Simulation summary

At the optB88-vdW level, chalcopyrite AuInTe2 shows a volume of 34.8 Å³/atom.
According to hybrid DFT (HSE06), BaSrAuAs (F-43m) (using the BaSrAuSb cell parameters) has a theoretical band gap of 0.93 eV.
According to optPBE-vdW, Ca4ZnAg (I422) has a volume of 31.1 Å³/atom.
According to PET-MAD-S 1.6 (machine-learned potential), Zr3RhZn3Ge2 (P-62m) has a lowest optical phonon at the zone centre (negative if imaginary) of 114.4 cm⁻¹.
At the PET-OMAD-S (machine-learned potential) level, SrCuAgGeS3Se (P1) (at 8 GPa) shows a lowest optical phonon at the zone centre (negative if imaginary) of 52.72 cm⁻¹.
According to DFT-LDA, NaAgF6 (R-3) (+1% strain applied along the [1-100] axis) has an energy relative to the unstrained cell of 0.082 meV/atom and a uniaxial stress, positive in tension of 0.212 GPa.
At the HSE03 level, PbAu2ZnGa (P3m1) shows a density of states within about 0.2 eV of the Fermi level of 0.359 states/eV per atom.
According to PET-OMAD-S (machine-learned potential), LaY3 (Pm-3m) has a transverse speed of sound in a polycrystal of 1.663 km/s and an elastic Debye temperature of 174.5 K.
According to hybrid DFT (HSE06), TiSTe (P-3m1) ((0001) in-plane biaxial strain of -4.5%) has a density of states within about 0.2 eV of the Fermi level of 0.369 states/eV per atom.
At the rVV10 level, As2OS2 (P4/nmm) shows an energy of formation of -0.42 eV/atom.
According to DFT (r2SCAN), HfZrO4 (I-4m2) (+0.75% biaxial strain in the (001) plane) has a volume of 14.2 Å³/atom.
At the DFT (PBEsol) level, Ti3ZnAl2 (P4/mmm) shows a lowest optical phonon at the zone centre (negative if imaginary) of 121.6 cm⁻¹, a resistivity from phonons at 300 K (in the basal plane) of 20.40 μΩ cm, a resistivity from phonons at 300 K (along c) of 53.70 μΩ cm, an electron-phonon coupling constant λ of 0.387 and an electrons' mean free path at 300 K of 4.717 nm.
At the v2-sregTM level, rhombohedral antimony ((10-10) in-plane biaxial strain of -1.5%) shows a theoretical band gap of 0.00 eV. Experiment gives unstrained Sb (amorphous) a band gap of 0.1 eV.
At the DFT (r2SCAN) level, ScGaN2 (R-3m) (+1% uniaxial strain along [0001]) (remark: without LO-TO splitting) shows a top optical phonon of 652 cm-1.
At the DFT (r2SCAN) level, CdHg2Zn2Se5 (R3m) shows a lowest optical phonon at the zone centre (negative if imaginary) of 18.41 cm⁻¹.
According to DFT (PBEsol), Ti3Rh2CoAl3 (P-62m) has an elastic constant C13 of 134.7 GPa, an elastic constant C33 of 173.2 GPa, an elastic constant C44 of 80.69 GPa, a largest spin moment on one atom of 0.358 μB, a Poisson's ratio (Hill average) of 0.340 and a longitudinal speed of sound in a polycrystal of 6.222 km/s.
According to hybrid DFT (HSE06), Ba2MnO3 (Immm) (using the Sr2MnO3 cell parameters) has a lowest optical phonon at the zone centre (negative if imaginary) of 106.6 cm⁻¹.
At the DFT (PBEsol) level, Na2TlBiIBr5 (P1) shows a mean electronic relative permittivity of 4.377 and a long-wavelength refractive index (mean over directions) of 2.092.
According to SG4, ScCu4ZnAl2 (P4/mmm) has a volume of 13.7 Å³/atom.
According to PET-MAD-S 1.6 (machine-learned potential), YZrZn2 (Amm2) has a volume of 20.8 Å³/atom.
At the r²SCAN-L level, MgGeP2O8 (C2/m) (+2% strain applied along the [001] axis) shows an energy relative to the unstrained cell of 1.149 meV/atom and a uniaxial stress, positive in tension of 2.227 GPa.
At the BEEF-vdW level, Ca3CuSn2 (P4/mmm) shows an energy of formation of -0.44 eV/atom.
According to PET-OMat-S (machine-learned potential), Mg3VO4 (P2/c) has a lowest optical phonon at the zone centre (negative if imaginary) of 228.0 cm⁻¹.
At the hybrid DFT (HSE06) level, BaMgPd2Zn2 (P-3m1) ((11-20)-plane biaxial strain: +1%, cell clamped out of plane) shows a density of states within about 0.2 eV of the Fermi level of 0.339 states/eV per atom, an energy relative to the unstrained cell of 1.515 meV/atom and a mean in-plane stress, positive in tension of 1.099 GPa.
According to DFT (PBEsol), rhombohedral barium titanate (R3m) ((10-10) in-plane biaxial strain of +1%) (remark: without LO-TO splitting) has a top optical phonon of 525 cm-1. As measured, unstrained BaTiO3 (R3m) has a highest zone-centre phonon of 522 cm⁻¹ (single crystal, Raman scattering).
At the r²SCAN+SOC level, TiIrZnCu (F-43m) shows a density of states within about 0.2 eV of the Fermi level of 0.847 states/eV per atom and a mean Fermi velocity of 3.382 10⁵ m/s.
According to DFT (PBEsol), InBiS2 (C2/m) (at 4 GPa) has a longest distance from S to its first shell of neighbours of 2.699 Å and a change in volume of -7.068 %.
At the DFT (PBEsol) level, MgBiSe2Br (C2/m) shows an elastic Debye temperature of 206.1 K.
At the DD-PBE0 level, GeSn2SiO8 (Cmm2) shows a theoretical smallest direct gap of 3.969 eV.
According to hybrid DFT (HSE06), Ba2LaFeO6 (Fm-3m) (remark: not the ground state) has a net moment of 0.30 μB/atom.
At the PET-OMat-S (machine-learned potential) level, Hf2RhCu3 (P4mm) (at 4 GPa) shows a volume of 15.1 Å³/atom.
According to PET-OMat-S+D3(BJ) (machine-learned potential), Hg5S2Se2Te (R3m) has an elastic constant C44 of 10.78 GPa, a Poisson's ratio (Hill average) of 0.374, a longitudinal speed of sound in a polycrystal of 2.880 km/s, a transverse speed of sound in a polycrystal of 1.290 km/s and an elastic Debye temperature of 140.9 K.